Simulation summary

compound  symmetry  method  remark  highest phonon wavenumber at q = 0 (without LO–TO splitting) [1/cm]  expt.
MgCdTeSe  Cc  r2SCAN+rVV10  without LO-TO splitting  290  -
blödite-type Na$_2$Cd(SO$_4$)$_2$·4H$_2$O  -  DFT (r2SCAN)  without LO-TO splitting  3513  -
TaSeO5  P1  DFT (r2SCAN)  without LO-TO splitting  999  -
CdS  #136  r2SCAN+rVV10  without LO-TO splitting  318  CdS (F-43m): highest zone-centre phonon = 246 cm⁻¹ (film, 4.1 nm, 100 K, in situ resonant Raman)
BaGeO$_6$Te  #188  DFT (r2SCAN)  without LO-TO splitting  734  -
BrCrO  #59  r2SCAN+U+rVV10  without LO-TO splitting  622  -
Zn2FeTa2O8  C2/c  r2SCAN+U  without LO-TO splitting  844  -
Ag$_2$C$_2$MgO$_6$  #12  DFT (r2SCAN)  has imaginary modes; without LO-TO splitting  1483  -